hexagonal Ca-Au-Al compound CaAu2Al [P6_3/mmc, No. 194]; DFT-PBEsol; atomic volume: 20 Å³ per atom
orthorhombic Re-Pd-Ag compound RePd4Ag [Pmmm, No. 47]; DFT-PBEsol; atomic volume: 15 Å³ per atom
trigonal Sr3NiSb2O9 [P-3m1, No. 164]; DFT-r2SCAN; atomic volume: 13 Å³ per atom
cubic Mn4FeRu3Ni4Ga4 [P-43m, No. 215]; MACE-MPA-0 (machine-learned potential); atomic volume: 13 Å³ per atom
Sc2Cr2CSi2 [C2/m], +3% uniaxial strain along [001]; DFT-r2SCAN; atomic volume: 14 Å³ per atom
monoclinic barium silver antimonide (Ba3Ag2Sb4) [C2/m, No. 12]; PET-MAD-S 1.6 (machine-learned potential); atomic volume: 33 Å³ per atom
NbW2Pt2Al4 [C222], at 2 GPa; DFT-PBEsol; atomic volume: 15 Å³ per atom
tetragonal Mn-Au compound MnAu3 [I4/mmm, No. 139]; MACE-MPA-0 (machine-learned potential) (remark: not the ground state); atomic volume: 17 Å³ per atom
hexagonal cobalt germanide (CoGe) [P6_3/mmc, No. 194]; MS2; atomic volume: 13 Å³ per atom
BaSb [C2/m]; PET-MAD-S 1.6 (machine-learned potential); atomic volume: 40 Å³ per atom
D022 ZrAl3; SevenNet-0 (machine-learned potential); atomic volume: 18 Å³ per atom
tetragonal hafnium molybdenum carbide (Hf3MoC4) [I4/mmm, No. 139]; r²SCAN+SOC; atomic volume: 12 Å³ per atom
NaHgSe [C2/m], -1% uniaxial strain along [001]; MACE-MPA-0 (machine-learned potential); atomic volume: 32 Å³ per atom
tetragonal tantalum boride (Ta2B) [I4/mcm, No. 140], +4.5% (001) biaxial strain; DFT-r2SCAN; atomic volume: 14 Å³ per atom [experiment: unstrained Ta2B (I4/mcm): volume = 13.56 Å³/atom (diffraction)]
Co4Ni3Ga [I4/mmm]; MACE-MPA-0 (machine-learned potential); atomic volume: 11 Å³ per atom
monoclinic ordered Cd0.6Zn0.4Te [Cm, No. 8], -0.8% (100) biaxial strain; PET-OMAD-S (machine-learned potential); atomic volume: 31 Å³ per atom